erbium sulfide (ErS) in #225 by r2SCAN => formation energy per atom -2.22 eV atom⁻¹
lithium titanium sulfide (Li4TiS4) in #82 by r2SCAN => formation energy per atom -1.49 eV atom⁻¹
potassium magnesium aluminum fluoride (KMgAlF6) in #74 by HSE06 => theoretical smallest direct gap 8.94 eV
double perovskite Ba2BiO6Y by r2SCAN => volume 15.9 Å³/atom; vs observed: volume = 15.73 Å³/atom (diffraction)
sodium palladium oxide (Na2PdO3) in #12 by r²SCAN+rVV10 => ρ 5.10 g/cm3, energy above the convex hull of competing phases -189 meV/atom, crystal binding energy relative to isolated atoms 3.83 eV atom⁻¹; vs observed: Na2PdO3 (hexagonal, α-NaFeO2 type, R-3m): density = 4.92 g/cm³ (X-ray density, X-ray diffraction)
CrWCl6 in Cm by r2SCAN => volume 23.4 Å³/atom
BNaO5Te in #2 by r2SCAN => formation energy per atom -1.70 eV atom⁻¹
ClCrS in #13 by r²SCAN+rVV10 => net spin moment 0.00 μ_B/atom
V3O2F4 in C2 by r²SCAN+rVV10 => volume 11.2 Å³/atom
tungsten manganese beryllium boride (W3Mn3Be2B) in #189, double counting: fixed, kelvin: 600 by PBEsol+DMFT at 600 K with a fixed double counting => magnetic-ion contribution to the states at the poorer edge of the DMFT gap (0 if there is no gap or a wide band sets it) 0.0 %, mean long-time local moment on manganese in dynamical mean-field theory 0.1 Bohr magnetons
TiMoGe in Pnma by r2SCAN => incompressibility 185 GPa
tantalum cobalt boride (TaCoB2) in #62 by r2SCAN => theoretical band gap 0.00 eV